WFe5 (space group P-62m) by PET-OMat-S (machine-learned potential) -> elastic constant C44 73.00 GPa, Hill-averaged Poisson ratio 0.217, longitudinal wave speed cL in a polycrystal 4.369 km s⁻¹, aggregate shear-wave velocity VS 2.627 km s⁻¹, ΘD (elastic) 385.1 K
hexagonal Al2 Ga1 La2 Sn1 (space group P6̄m2) by PET-MAD-S 1.6 (machine-learned potential) -> atomic volume 25.6 Å3/atom
trigonal C3 N3 Ta2 W4 (space group P3m1) by HSE06 -> elastic constant C33 918.0 GPa, elastic constant C44 241.8 GPa, Hill-averaged Poisson ratio 0.225, longitudinal wave speed cL in a polycrystal 6.926 km s⁻¹, aggregate shear-wave velocity VS 4.124 km s⁻¹, ΘD (elastic) 621.8 K
orthorhombic Pd3 Pt3 Rh2 (space group C222) by PET-OMat-S (machine-learned potential) -> formation energy from the elements 0.00 eV/atom
tetragonal Au1 Pd2 Ta1 (space group I4/mmm) by HSE06 -> elastic constant C13 174.7 GPa, elastic constant C33 313.0 GPa, elastic constant C44 105.8 GPa, Hill-averaged Poisson ratio 0.345, longitudinal wave speed cL in a polycrystal 4.563 km s⁻¹, aggregate shear-wave velocity VS 2.221 km s⁻¹
trigonal Co2 La6 Pd1 (space group P3̄1m), P3̄1m ordering, 67% unlike pairs by BEEF-vdW -> theoretical bandgap energy 0.00 eV
cubic In1 Ni3 (space group Pm3̄m) by PET-OMat-S (machine-learned potential) -> atomic volume 13.0 Å3/atom
Th3P4-type Sm₃S₄, same cell size and shape as La₃S₄ by r2SCAN -> maximum local spin moment 5.148 μB
HfZrTi2Ni2Ru2 (space group P-4m2) by PBEsol+DMFT -> long-time d-shell moment in the paramagnet (maximum over sites) 0.155 μB, largest unscreened (instantaneous) d-shell local moment 1.598 μB, quasiparticle mass enhancement 1.221
orthorhombic Mg2 Si3 (space group Pnnm) by r2SCAN -> formation energy from the elements 0.32 eV/atom
rhombohedral Cd1 O3 Sn1 (space group R3c), R3 ordering, 100% unlike pairs by PBEsol -> relative energy vs. the R3̄ ordering with 25% heteroatomic pairs 20.87 meV/atom
monoclinic S2 Se8 Sn5 (space group C2/m) by r²SCAN+rVV10 -> formation energy from the elements -0.46 eV/atom
cubic As1 Mg1 Zr3 (space group Pm3̄m) by PBEsol -> formation energy from the elements -0.05 eV/atom
hexagonal Ba1 Mg1 Si1 (space group P6₃/mmc) by r2SCAN -> atomic volume 30.7 Å3/atom [experiment: Ba1 Mg1 Si1 (P4/nmm): volume 27.88 Å³/atom (diffraction)]
triclinic F6 Mn1 Sn1 (space group P1̄) by PBEsol+U -> electron band mass 0.65 m_e
trigonal Al3 As1 B1 P3 (space group P3m1) by PBEsol -> electron band mass 0.21 m_e
Co8Fe4SnSi3 (space group Pm-3m) by SevenNet-0 (machine-learned potential) -> G_VRH 44.32 GPa, Hill Young's modulus EH 124.8 GPa, elastic constant C11 251.5 GPa, elastic constant C12 214.8 GPa, elastic constant C44 78.79 GPa, Hill-averaged Poisson ratio 0.408
tetragonal Al4 V5 (space group I4/mmm) by PBEsol -> formation energy from the elements -0.16 eV/atom
monoclinic Ag2 Mg1 Se3 Si1 Te1 (space group Cm) by r2SCAN -> formation energy from the elements -0.53 eV/atom
tetragonal Ag2 Ir5 (space group I4/mmm), same cell size and shape as Ag₂Cu₅ by r²SCAN+rVV10 -> DOS within ~0.2 eV of EF 0.704 states/eV per atom
Ti2NbVO8 (space group P2/m) by PBEsol+DMFT -> theoretical bandgap energy 0.66 eV
MgCd2Zn4Te7 (space group R3m), +0.75% biaxial strain in the (0001) plane by optB88-vdW -> theoretical Eg^dir 0.868 eV
cubic Al2 Ca6 O1 (space group Fm3̄m) by SevenNet-l3i5 (machine-learned potential) -> longitudinal wave speed cL in a polycrystal 4.883 km s⁻¹, aggregate shear-wave velocity VS 2.630 km s⁻¹, ΘD (elastic) 294.5 K
orthorhombic Cu2 Ru1 Ta1 (space group Pmmn) by r2SCAN -> formation energy from the elements -0.08 eV/atom
rhombohedral F6 In1 P1 (space group R3̄) by HSE06 -> atomic volume 15.6 Å3/atom
monoclinic C₆H₁₂ (space group P2₁/c), at a pressure of 1 GPa by r²SCAN+D3(BJ) -> theoretical bandgap energy 7.26 eV
hexagonal Ge2 Sn1 (space group P6₂22) by r2SCAN -> calculated density 6.730 g/cm^3, avg. NN distance rNN 3.025 Å, a 5.360 Å, c 7.854 Å, average of the 10 shortest interatomic distances from the Sn site 3.077 Å
trigonal Sb4 Ti1 Zr3 (space group P3̄m1) by PBEsol -> formation energy from the elements -0.65 eV/atom
corundum-type Mg₄Ta₂O₉ (space group P3̄c1), under biaxial strain of +2% in the (112̄0) plane by HSEsol -> theoretical bandgap energy 5.84 eV
BSiPN4 (space group R3) by r2SCAN -> reciprocal of the direction-averaged inverse hole effective mass 1.162 m_e
zinc-blende GaN, uniaxially strained by +1.6% along [110], zero transverse strain by Stillinger-Weber (force field) -> strain energy per atom 3.240 meV/atom, uniaxial tensile stress (negative in compression) 5.614 GPa
tetragonal Ag1 Al4 Ni2 (space group I4mm) by PBEsol -> DOS within ~0.2 eV of EF 0.229 states/eV per atom